RbSr2Nb3O10 (P4/mmm); r²SCAN (remark: has imaginary modes; without LO-TO splitting); top optical phonon: 946 cm⁻¹
Bi2 Hf1 Mg1 Ni2 (I-42d); r²SCAN (remark: without LO-TO splitting); top optical phonon: 234 cm⁻¹
Ir1 O6 Sr4 (R-3c); r²SCAN (remark: without LO-TO splitting); top optical phonon: 585 cm⁻¹
ZnMo2O7 (P21); r²SCAN (remark: without LO-TO splitting); top optical phonon: 1003 cm⁻¹
LiSr2Fe2N3 (C2/c); r²SCAN (remark: without LO-TO splitting); top optical phonon: 655 cm⁻¹
Nb3 O24 P6 Te1 (R3); r²SCAN (remark: has imaginary modes; without LO-TO splitting); top optical phonon: 1202 cm⁻¹
Ca2 Mo1 O6 Zn1 (R3); r²SCAN (remark: without LO-TO splitting); top optical phonon: 799 cm⁻¹
Hg3ZrSe2Cl6 (P21/c); r²SCAN+rVV10 (remark: without LO-TO splitting); top optical phonon: 325 cm⁻¹
hexagonal Mg3BN3; r²SCAN (remark: without LO-TO splitting); top optical phonon: 1848 cm⁻¹
Ag2Al2SnS6 (C2/m); r²SCAN (remark: without LO-TO splitting); top optical phonon: 430 cm⁻¹
Cs2Au2TiTe4 (C222); r²SCAN+rVV10 (remark: without LO-TO splitting); top optical phonon: 273 cm⁻¹
Al2SeS2 (C2/m); r²SCAN+rVV10 (remark: without LO-TO splitting); top optical phonon: 503 cm⁻¹
cubic GaP; r²SCAN (remark: without LO-TO splitting); top optical phonon: 360 cm⁻¹ [observed: highest zone-centre phonon 364.8 cm⁻¹ (far-infrared ellipsometry)]
monoclinic double perovskite Sr2YNbO6; r²SCAN (remark: without LO-TO splitting); top optical phonon: 780 cm⁻¹
Ba1 Cu1 Na2 O8 V2 (C2/c); r²SCAN (remark: without LO-TO splitting); top optical phonon: 938 cm⁻¹
clinopyroxene ZnSiO3 (C2/c); r²SCAN (remark: without LO-TO splitting); top optical phonon: 1067 cm⁻¹